MnRh₂Al₃ (space group P4/mmm) by BLYP => computed band gap 0.0 eV
Ba₆RuOsN₆O (space group R3) by r²SCAN => computed band gap 0.0 eV
Hg₂Zn₃Se₄Te(010) (space group Imm2), 8.4 Å thick layer by HSE06 => computed band gap 1.3 eV
RbSb (space group P212121) by HSE06 => computed band gap 1.1 eV [expt.: band gap = 0.88 eV]
Sr₃BiS₄(100) (space group I4/mmm), 9.0 Å thick layer by GGA-PBEsol => computed band gap 0.0 eV
Hf₆HgBiPb (space group P6̄) by HISS => computed band gap 0.0 eV
Ca₂Mg₁₀AlIn₂Ga (space group C2) by HSE06 => computed band gap 0.0 eV
NbSn3S8 (space group P2/m), sheet, 2 layers by HSEsol => computed band gap 0.0 eV
HfPd4In3 (space group I4/mmm), (100) surface, 11.6 Å film by HISS => computed band gap 0.0 eV
Ti₃Ir(110) (space group Fm3̄m), 8.8 Å thick layer by HSE06 => computed band gap 0.0 eV [expt.: bulk Ti3Ir (Pm-3n): band gap = 0 eV (a metal, no gap)]
Mg₃Sc₄Ru(110) (space group P4/mmm), 4.5 Å thick layer by GGA-PBEsol => computed band gap 0.0 eV
Pt₂PdSn₆(101̄0) (space group P3̄m1), 11.8 Å thick layer by HSE06 => computed band gap 0.0 eV
GeBi2Te4 (space group I-4m2) by GGA-PBEsol => computed band gap 0.0 eV [expt.: GeBi2Te4 (R-3m): band gap = 0.18 eV]
Sr₂SiO₄ (distrontium silicate) (space group Fddd), (010) surface plane, 5.1 Å thick layer by GW (G0W0@r2SCAN) => computed band gap 5.5 eV
Au₅Cu₃(110) (space group P4/mmm), 10.0 Å thick layer by HSE06 => computed band gap 0.0 eV
Hf₄SiC₂ (space group Cmcm) by r²SCAN => computed band gap 0.0 eV
Ta2Pd3 (space group I4/mmm), (110) surface, 4.0 Å film by HSE06 => computed band gap 0.0 eV
CoTeI (space group C2/m), 2D sheet, 1-layer-thick film by LDA+U => computed band gap 0.6 eV
Ca₃Ni₄In₄, film with its surfaces parallel to the (001) planes, around 8 Å in thickness, indices relative to the ordered structure's axes, outermost In exchanged for Ga by HISS => computed band gap 0.0 eV
HgC4N2H4Br2 (space group C2/m) by HSE12s => computed band gap 3.5 eV
RbIn₄I₅, film with its surfaces parallel to the (100) planes, film thickness ~11 Å, {310}-oriented with respect to the parent cubic axes, Tl in place of the outermost In by HSE06 => computed band gap 2.5 eV
CaTaN₂ (space group R3̄m) by BEEF-vdW => computed band gap 0.0 eV
Zr₂TiAl₃ (space group P6₃/mmc) by HSE03 => computed band gap 0.0 eV
Co₄Hf₂Si₃Ge (space group Amm2) by r²SCAN => computed band gap 0.0 eV
SnTeO₅ (space group C2/c) by r2SCAN+rVV10 => computed band gap 1.6 eV
BaAu₂SnS₄ (space group I222) by HISS => computed band gap 2.2 eV
BeZnTe₂(110) (space group I4̄2d), 4.1 Å thick layer by r²SCAN => computed band gap 3.0 eV
V₂In (space group I4/mmm) by HISS => computed band gap 0.0 eV
SbAt₃ (space group R3̄), 2D sheet, number of layers: 2 by rVV10 => computed band gap 1.5 eV
In₃AlSb₄(112̄0) (space group P3m1), 9.1 Å thick layer by HSE06 => computed band gap 1.6 eV
Al5P3As2 (space group Cm), (010) surface, 3.9 Å film by mBEEF => computed band gap 2.6 eV
CsRb₂CrF₆ (space group Fm3̄m) by r²SCAN => computed band gap 3.8 eV